Computed values

With MACE-MPA-0 (machine-learned potential), we obtain for tetragonal FeGa5La in P4/mmm, tetragonal (remark: not the ground state; without LO-TO splitting) a highest Γ-point phonon frequency of 236 1/cm.
With r²SCAN, we obtain for tetragonal B2NP in P-4m2, tetragonal (remark: without LO-TO splitting) a highest Γ-point phonon frequency of 988 1/cm.
With SevenNet-l3i5 (machine-learned potential), we obtain for monoclinic Al2AsIn4PSb4 in C2, monoclinic (under 3 GPa) (remark: without LO-TO splitting) a highest Γ-point phonon frequency of 378 1/cm.
Calculations on orthorhombic AlAs4In4P in Imm2, orthorhombic (uniaxial strain ∥ [100]: +3%, transverse dimensions constant) with HSE (remark: without LO-TO splitting) yield a highest Γ-point phonon frequency of 345 1/cm.
Calculations on orthorhombic PdSn2 in Pnnm, orthorhombic with GGA-PBEsol (remark: without LO-TO splitting) yield a highest Γ-point phonon frequency of 194 1/cm.
With PET-OMat-S (machine-learned potential), we obtain for MgHgMo2N4 in P-3m1 (remark: without LO-TO splitting) a highest Γ-point phonon frequency of 724 1/cm.
Calculations on CsKLi2Sn2S4 in Cm with r²SCAN (remark: without LO-TO splitting) yield a highest Γ-point phonon frequency of 454 1/cm.
With GGA-PBEsol, we obtain for trigonal InO8W2Y in P-3m1, trigonal (remark: without LO-TO splitting) a highest Γ-point phonon frequency of 981 1/cm.
With PET-MAD-S 1.6 (machine-learned potential), we obtain for monoclinic LuSTe3Tl2Y in Pm, monoclinic (remark: without LO-TO splitting) a highest Γ-point phonon frequency of 228 1/cm.
With HSE, we obtain for cubic AuBaGaLa in F-43m, cubic (remark: without LO-TO splitting) a highest Γ-point phonon frequency of 113 1/cm.
Calculations on CdCuOS in P4/nmm (+0.75% biaxial strain in the (100) plane) with r²SCAN (remark: without LO-TO splitting) yield a highest Γ-point phonon frequency of 596 1/cm.
Calculations on orthorhombic PtTa in Cmcm, orthorhombic (biaxial ε∥ = -1.5%, (010) plane) with r²SCAN (remark: without LO-TO splitting) yield a highest Γ-point phonon frequency of 199 1/cm.
Calculations on orthorhombic CaHf2MgO6 in Imm2, orthorhombic with MACE-MPA-0 (machine-learned potential) (remark: without LO-TO splitting) yield a highest Γ-point phonon frequency of 772 1/cm.
Calculations on MgZrPdAg in F-43m with EAM (force field) (remark: without LO-TO splitting) yield a highest Γ-point phonon frequency of 288 1/cm.
Calculations on orthorhombic ZnZr3 in Pmmm, orthorhombic with WC (remark: without LO-TO splitting) yield a highest Γ-point phonon frequency of 206 1/cm.
Calculations on rhombohedral As2Ba3H3Mg3Sb in R3, rhombohedral with r²SCAN (remark: without LO-TO splitting) yield a highest Γ-point phonon frequency of 1027 1/cm.
With PET-OMat-S (machine-learned potential), we obtain for cubic HgNa2Te in Fm-3m, cubic (remark: without LO-TO splitting) a highest Γ-point phonon frequency of 132 1/cm.
Calculations on orthorhombic silica (SiO2) in Pna2_1, orthorhombic with PET-MAD-S 1.6 (machine-learned potential) (remark: without LO-TO splitting) yield a highest Γ-point phonon frequency of 1157 1/cm. When SiO2 (P42/mnm) is measured, the highest zone-centre phonon is 966.2 cm⁻¹ (Raman).
Calculations on Y2In in P63/mmc (-1.2% uniaxial strain along [1-100]) with r²SCAN (remark: without LO-TO splitting) yield a highest Γ-point phonon frequency of 171 1/cm.
Calculations on hexagonal CoPd5 in P-62m, hexagonal with r²SCAN (remark: doubtful: the run may have ended in a false, metastable or unconverged electronic or spin state; without LO-TO splitting) yield a highest Γ-point phonon frequency of 191 1/cm.
With PET-OMAD-S+D3(BJ) (machine-learned potential), we obtain for tetragonal ordered Sn0.125Si0.875C in P-4m2, tetragonal (remark: without LO-TO splitting) a highest Γ-point phonon frequency of 890 1/cm.
With HSE, we obtain for Ru3As2 in P-3m1 (remark: without LO-TO splitting) a highest Γ-point phonon frequency of 308 1/cm.
With BEEF-vdW, we obtain for rhombohedral Pb3Se4Sn in R-3m, rhombohedral (biaxial ε∥ = -3%, (0001) plane) (remark: without LO-TO splitting) a highest Γ-point phonon frequency of 155 1/cm.
With PET-OMat-S (machine-learned potential), we obtain for monoclinic vanadium tetraphosphide (VP4) in C2/c, monoclinic (-2.4% equibiaxial strain in (100), other strain components zero) (remark: without LO-TO splitting) a highest Γ-point phonon frequency of 493 1/cm.